Simulation summary

[HSE06] Ag7Cu2 (space group R-3, rhombohedral), neutral Cu self-interstitial (Cu_i), 36-atom cell (remark: doubtful): electronic DOS in a window of about ±0.4 eV centered on the Fermi energy = 0.202 states/eV per atom
[HSE06] BaHInSn (space group P3m1, trigonal), Si-on-In substitution (Si_In), 1 in 9: calculated maximum gap around the Fermi energy = 0.411 eV, calculated ε(lowest unoccupied) − ε(highest occupied) = 0.000 eV
[r2SCAN+D3(BJ)-ATM] Cs6OTe2 (space group Fm-3m), As substituting for Te, 12.5% As: total magnetic moment per cell = 1 Bohr magnetons, largest single-site spin moment (m_max) = 0.800 Bohr magnetons
[GGA-PBEsol] FeNi12Pt3 (space group I4/mmm, tetragonal): electronic DOS in a window of about ±0.4 eV centered on the Fermi energy = 1.340 states/eV per atom, DOS spin polarization near EF = -49.82 %, largest single-site spin moment (m_max) = 2.944 Bohr magnetons
[TM] Ir8Al (space group I4/mmm), (001) surface, 7.7 Å film: E_vac − EF = 5.4 eV
[MACE-MPA-0 (machine-learned potential)] Co2In3Zr3 (space group P31m, trigonal), neutral In self-interstitial (In_i), 24-atom cell, from the pure elements: ΔEf = 2.2 eV
[LDA] Ag2InY(1 1 0) slab (space group Fm-3m, cubic), 4.9 Å film: E_vac − EF = 4.1 eV
[GAM] YPt3P (space group Pm), neutral Pt vacancy (9-fold site), 30-atom cell: electronic DOS in a window of about ±0.4 eV centered on the Fermi energy = 0.526 states/eV per atom
[r²SCAN] Al3Co2Si (space group Fd-3m, cubic): lattice parameter along the a axis = 10.62 Å
[r2SCAN+D3(BJ)] alpha-Cl3Ti (remark: doubtful: the run may have ended in a false, metastable or unconverged electronic or spin state): volume per atom = 22 Å³/atom; vs experiment: volume 24.04 Å³/atom (diffraction)
[r2SCAN+rVV10] MoS2Te6W3 (space group Pmm2, orthorhombic): calculated maximum gap around the Fermi energy = 0.440 eV, calculated ε(lowest unoccupied) − ε(highest occupied) = 0.440 eV
[GW (G₀W₀@r2SCAN)] BaSrCdAs2 (space group Cmc21), (010) surface, 8.7 Å film: calculated VBM–CBM gap = 1.6 eV